According to r2SCAN+D4, ordered Cd0.25Zn0.75S (P-4m2) has a static dielectric constant of 8.7.
According to GGA-PBEsol, Ca3MgO4 (Cmmm) (under uniaxial strain of +1.6% in the [001] direction) has a static dielectric constant of 20.1. When Ca3MgO4 (alloy, Fm-3m) is measured, the static permittivity is 10 (film, 15 nm, capacitance-voltage).
According to r²SCAN, CaBi2ZrO6 (R3) (under an applied pressure of 1.5 GPa) has a static dielectric constant of 36.6.
At the r²SCAN level, BeZn3Te4 (P-43m) (+3% isotropic strain within the (001) plane) shows a static dielectric constant of 10.4.
At the GGA-PBEsol level, K5AuO2Se (P4/mmm) shows a static dielectric constant of 8.8.
At the r²SCAN level, SrNiSeO6 (P312) (at 2 GPa) shows a static dielectric constant of 10.1.
According to GGA-PBEsol, alpha-ZnP2 (P43212) (+1.5% shear strain between [001] and [100]) has a static dielectric constant of 11.1. Experimentally, unstrained ZnP2 (P21/c) has a static permittivity of 10.1 (along b).
At the r²SCAN level, Ba2MgAlBO6 (R3m) shows a static dielectric constant of 21.1.
At the GGA-PBEsol level, Mg2GaPN4 (Pmn2_1) (+1.6% isotropic strain within the (001) plane) shows a static dielectric constant of 9.7.
According to r²SCAN, Ba2ZrSnN4 (I-4) has a static dielectric constant of 17.5.
According to r²SCAN, scheelite ZrGeO4 (+4.5% isotropic strain within the (001) plane) has a static dielectric constant of 19.8.
At the r²SCAN level, ordered MgSe0.5Te0.5 (I-42d) (+2.4% isotropic strain within the (001) plane) shows a static dielectric constant of 7.3.
At the GGA-PBEsol level, Ca2LaBiO6 (R-3) shows a static dielectric constant of 16.4.
At the AM05 level, Li2O (Fm-3m) ((110) plane strained biaxially by +2.4%, remaining dimensions unchanged) shows a static dielectric constant of 8.5. Experimentally, unstrained Li2O (Fm-3m) has a static permittivity of 6 (at 7-15 GHz, before irradiation, microwave cavity perturbation).
According to GGA-PBEsol, Zn2ScAl3O8 (R-3m) has a static dielectric constant of 11.0.
At the r²SCAN level, CsScSeTe (R3m) shows a static dielectric constant of 14.5.
At the r²SCAN level, Rb2AlH5 (P4/mmm) (constrained to the Cs2AlH5 lattice) shows a static dielectric constant of 28.3.
At the GGA-PBEsol level, α-B (+2.4% isotropic strain within the (0001) plane) shows a static dielectric constant of 9.6. As measured, unstrained B (β-rhombohedral, R-3m) has a static permittivity of 11.55 (DC).
At the r2SCAN+D3(BJ) level, RbNa4CuO2Se (P4/mmm) (constrained to the KNa4CuO2Se lattice) shows a static dielectric constant of 7.4.
According to GGA-PBEsol, ordered K0.5Rb0.5AgO2 (Amm2) has a static dielectric constant of 6.9.
According to r²SCAN, SrHfF6 (Fm-3m) has a static dielectric constant of 4.9.
According to r²SCAN, Y6MoO12 (R-3) (+3% strain along the [11-20] axis, no transverse cell relaxation) has a static dielectric constant of 39.7.
At the r²SCAN level, gamma-Ca2SiO4 (Pnma) shows a static dielectric constant of 7.6.
At the r²SCAN level, CsAuCdSe2 (Cmme) (+0.75% isotropic strain within the (001) plane) shows a static dielectric constant of 10.5.
According to r²SCAN, InB4PSb4 (I-4) has a static dielectric constant of 14.4.
According to GGA-PBEsol, KY2NbO6 (R3) has a static dielectric constant of 15.3.
According to GGA-PBEsol, AgZnAsO4 (I-4) has a static dielectric constant of 8.6.
According to r²SCAN, Sn3Pb5O12 (P1) (remark: doubtful) has a static dielectric constant of 23.8.
At the GGA-PBEsol level, Mg2LaTaO6 (R-3) shows a static dielectric constant of 39.4.
At the GGA-PBEsol level, ordered NaBeAs0.75P0.25 (I4mm) shows a static dielectric constant of 13.5.
According to GGA-PBEsol, InAl2N3 (P3m1) (+2.25% biaxial strain in the (10-10) plane, other dimensions held) (remark: doubtful) has a static dielectric constant of 10.9.
At the r²SCAN level, zinc-blende CdTe ([001], [110] shear strain component = +1.12%) (remark: doubtful) shows a static dielectric constant of 10.7. In the lab, unstrained CdTe (F-43m) shows a static permittivity of 10.5 (single crystal, 293 K, chemically polished, infrared reflectivity).